[MS-PBEl] MgZr₃C in Pm3̄m: volume = 19.5 Å3/atom
[r2SCAN+D4] C₂H₆Zn in P2₁/c, at 1 GPa: volume = 8.5 Å3/atom
[SevenNet-0 (machine-learned potential)] Ti₄O₅ in I4/m, +1% biaxial strain parallel to (001): volume = 10.3 Å3/atom
[PET-MAD-S 1.6 (machine-learned potential)] Ba₅AuZn₄ in P4/mmm, uniaxial [100] strain of -1.5%: volume = 33.0 Å3/atom
[PBEsol] Ba₂AgPd₃Al₄ in P4̄m2: volume = 21.2 Å3/atom
[MACE-MPA-0 (machine-learned potential)] Rh₈Au in I4/mmm: volume = 14.5 Å3/atom
[r2SCAN+D3(BJ)] Lu2Br5 in P21/m, +1.5% uniaxial strain along [010]: volume = 28.3 Å3/atom
[SevenNet-0 (machine-learned potential)] Ru₅Rh in C2/m, -1.2% biaxial strain parallel to (001): volume = 13.9 Å3/atom
[PBEsol] Co₃AgCu₃ in I4mm: volume = 11.7 Å3/atom
[r2SCAN+rVV10] TiZrSnS₆ in R3: volume = 21.9 Å3/atom
[r²SCAN] Cu₃AsS₄ in P4̄3m, -1.6% biaxial strain parallel to (001): volume = 17.9 Å3/atom [measured: unstrained Cu3AsS4 (Pmn21): volume 18.27 Å³/atom (diffraction)]
[PBEsol] MnFeIr₂Co₂Ga₂ in P4̄m2: volume = 12.5 Å3/atom
[rev-vdW-DF2] SbSe2 in Pa-3: volume = 27.0 Å3/atom
[PBEsol] CrTi5HfN7 in R3m: volume = 9.5 Å3/atom
[PBEsol] Mn₄CoPtNi₄ in P4/m (remark: not the ground state): volume = 11.6 Å3/atom
[SevenNet-l3i5 (machine-learned potential)] BaCo₂Ge in P6₃/mmc, at 1.5 GPa: volume = 20.4 Å3/atom